DFT results

[rigid-ion Morse (force field)] MgAl2O4 (Imma, #74), -1.2% biaxial strain parallel to (010): atomic volume = 9 Å³ per atom [expt.: unstrained MgAl2O4 (Fd-3m): volume 9.42 Å³/atom (diffraction)]
[PBEsol] bixbyite Ga2O3: crystallographic density Dx = 6.214 g/cm³, mean nearest-neighbour distance = 1.945 Å, a-axis lattice constant = 9.289 Å, mean Ga-site bond distance (CN = 6) = 2.002 Å [expt.: Ga2O3 (Ia-3): a = 9.255 Å (film, X-ray diffraction); Ga2O3 (alpha, R-3c): density 6.44 g/cm³]